In the lab, VTe2 (C2/m) shows a volume of 24.47 Å³/atom (diffraction). We ran PBE+D3(BJ) on 1T-VTe2 in P-3m1 and found that its V/N is 23 A^3/atom.
When tetragonal W₂Ti in I4/mmm is calculated with DFT-PBE, the elastic modulus C13 is 156.6 GPa, the elastic modulus C33 is 315.8 GPa, the elastic modulus C44 is 45.60 GPa, the ν_H is 0.375, the isotropic aggregate V_P is 4.520 km s⁻¹ and the S-wave velocity of the polycrystalline material is 2.023 km s⁻¹.